DFT results

hafnium indium carbide MAX phase, +1.5% biaxial strain in the (0001) plane by GGA-PBE => strain perpendicular to the (0001) plane -0.765 %
Ba2CaAs2 (space group Cmc2_1, #36) by HSE06@PBE => calculated VBM–CBM gap 1.56 eV
rock-salt cesium chloride (space group Fm-3m, #225), at 2 GPa by GGA-PBE => atomic volume 39.8 Å3/atom [experimental value: CsCl (Fm-3m) at ambient pressure: volume 43.24 Å³/atom (diffraction)]
Mo3S5Te, nanosheet, +2% biaxial strain in its plane by Stillinger-Weber (force field) => energy difference ΔE with respect to the unstrained lattice 8.525 meV/atom, avg. in-plane σ2D (tension > 0) 2.189 N/m